Simulation summary

Hf4Se7Te (P3m1), -4.5% biaxial strain in the (0001) plane, other dimensions held by TASK => average DOS within approximately ±0.4 eV of the Fermi level 0.129 states/eV per atom
Cu4ScInAl2S4Se4 (C2, monoclinic), (100)-plane biaxial strain: +1% by r2SCAN => longest Al–neighbour distance in the first coordination sphere 2.403 angstrom, (100) out-of-plane strain -0.903 %
Bi2YS4Cl (C2/m, monoclinic) by r2SCAN => incompressibility 38 GPa
MgBi2O6 (P-31m) by r2SCAN (remark: doubtful) => directionally averaged hole effective mass (harmonic mean) 4.057 m_0
Nb9AsO25 (P4/n, tetragonal), uniaxial ε_[110] = +3%, ε⊥ = 0 by r2SCAN (remark: doubtful) => me* 1.25 m_0
Na2O (P63/mmc) by CAM-B3LYP (remark: doubtful: it includes the strain energy of another functional's geometry) => ΔE (vs. R-3m phase) 79.21 meV atom⁻¹
Zr3Ru (Pm-3n) by r2SCAN => calculated band gap Eg 0.00 eV
elpasolite Cs2NaTbCl6 by PBEsol => Hill shear modulus 11.12 GPa, Young's modulus (Voigt–Reuss–Hill average) 28.41 GPa, elastic modulus C11 43.39 GPa, elastic modulus C12 10.17 GPa, elastic modulus C44 8.46 GPa, highest spin magnetic moment among all atomic sites 5.780 Bohr magnetons
HfMo2Si2C5 (P3m1, trigonal) by revTPSS => average DOS within approximately ±0.2 eV of the Fermi level 0.211 states/eV per atom
ordered CdS0.4Se0.2Te0.4 (Cm, monoclinic) by PBEsol => me* 0.06 m_0
Mn3Fe2Ni2 (Imm2, orthorhombic) by r2SCAN => net magnetic moment μ 2.35 μ_B/atom
Er2CF2 (P-3m1, trigonal) by HSE06 => net magnetic moment μ 1.20 μ_B/atom
ordered ZnSe0.25Te0.5S0.25 (Cm, monoclinic), -0.8% uniaxial strain parallel to [001] by Stillinger-Weber (force field) => E_strain 0.429 meV atom⁻¹, stress along the uniaxial loading direction (positive for tension) -0.679 GPa
PrVOSe2 (C2/m, monoclinic), (001)-plane biaxial strain: -1% by PBEsol => longest V–neighbour distance in the first coordination sphere 2.540 angstrom, (001) out-of-plane strain 0.736 %
SrPdGe3 (I4mm, tetragonal) by PET-OMAD-S (machine-learned potential) => elastic modulus C44 32.73 GPa, Poisson's ratio (Voigt–Reuss–Hill average) 0.341, polycrystalline P-wave velocity 4.049 km s⁻¹, isotropic aggregate VS 1.987 km s⁻¹, θD from the mean sound velocity 244.0 K; vs measured: Debye temperature 268 K (polycrystal, calorimetric, low-temperature heat capacity)
BaSr3O3 (Imm2), +0.5% biaxial strain in the (001) plane by MACE-MPA-0 (machine-learned potential) => average volume per atom 29.1 Å³ per atom
CoNi3 (I4/mmm) by PET-OMat-S (machine-learned potential) => lowest ω_opt(Γ) (< 0 if imaginary) 153.8 cm-1
HfNb3Si2Ge2 (Pm, monoclinic) by rev-vdW-DF2 => average volume per atom 16.7 Å³ per atom
Pd2NiGa (P4/mmm, tetragonal) by PET-OMat-S (machine-learned potential) => elastic modulus C44 78.00 GPa, Poisson's ratio (Voigt–Reuss–Hill average) 0.341, polycrystalline P-wave velocity 4.840 km s⁻¹, isotropic aggregate VS 2.379 km s⁻¹, θD from the mean sound velocity 330.9 K
ScAlO3 (R-3, rhombohedral) by PBEsol => E_form -3.32 eV/atom
ordered Ba0.5Sr0.5ZrO3 (Amm2, orthorhombic), (100) biaxial strain, ε∥ = +2%, ε⊥ = 0 by SevenNet-0+D3(BJ) (machine-learned potential) => E_strain 12.61 meV atom⁻¹, average in-plane stress (tensile positive) 6.307 GPa
Mn6Ge2P (P-62m, hexagonal), FM by PBEsol => length of lattice vector a 6.339 angstrom, c-axis lattice parameter 3.079 angstrom, calculated density 7.842 g/cc, average nearest-neighbour interatomic distance 2.340 angstrom
Pd3Se4 (C2/m, monoclinic), -0.5% uniaxial strain parallel to [100] by PET-MAD-S 1.6 (machine-learned potential) => average volume per atom 19.7 Å³ per atom
WPt6Sn (P4/mmm, tetragonal) by r2SCAN => calculated density 19.26 g/cc, average nearest-neighbour interatomic distance 2.761 angstrom, length of lattice vector a 3.961 angstrom, c-axis lattice parameter 8.091 angstrom, mean W-site bond distance (CN = 12) 2.765 angstrom